potassium thallium ruthenium chloride (KTl2RuCl6) (Pmmn) by r²SCAN+rVV10 → max. atomic-sphere spin moment ms 0.71 Bohr magnetons
magnesium chromite (Cmcm) by r²SCAN+U → max. atomic-sphere spin moment ms 2.38 Bohr magnetons, energy difference E_non-AM − EAM between the most stable non-altermagnetic and altermagnetic orders -57 meV per magnetic atom; vs lab value: MgCr2O4 (I41/amd): ordered moment = 1.94 μB (for Cr, neutron diffraction)
Ti4MnIn3 intermetallic (P4/mmm) by DFT-r2SCAN → max. atomic-sphere spin moment ms 0.91 Bohr magnetons
rubidium bismuth neptunium sulfide (Rb3Bi3NpS8) (R-3m) by r²SCAN+rVV10 → max. atomic-sphere spin moment ms 2.95 Bohr magnetons
MoFe6Al5 intermetallic (Cmmm) by DFT-r2SCAN → max. atomic-sphere spin moment ms 2.00 Bohr magnetons
G-phase Co16Nb6Ge7 by DFT-r2SCAN → max. atomic-sphere spin moment ms 1.38 Bohr magnetons, energy difference E_non-AM − EAM between the most stable non-altermagnetic and altermagnetic orders -70 meV per magnetic atom
C12H9ClMnN8 (P-1) by r²SCAN+rVV10 → max. atomic-sphere spin moment ms 4.07 Bohr magnetons
titanium vanadium phosphide (TiVP2) (P-3m1) by DFT-r2SCAN → max. atomic-sphere spin moment ms 1.42 Bohr magnetons
Cr2CoPt8 intermetallic (C2/m) by DFT-r2SCAN → max. atomic-sphere spin moment ms 2.99 Bohr magnetons
pentlandite nonacobalt octasulfide by DFT-r2SCAN → max. atomic-sphere spin moment ms 0.29 Bohr magnetons
SrCr2As2 (I4/mmm) by DFT-r2SCAN → max. atomic-sphere spin moment ms 3.13 Bohr magnetons; vs lab value: ordered moment = 1.9 μB (for Cr, give or take 0.1, at 12 K, by neutron diffraction, on a polycrystal)
FeOTe (Pmma) by r²SCAN+rVV10 → max. atomic-sphere spin moment ms 3.41 Bohr magnetons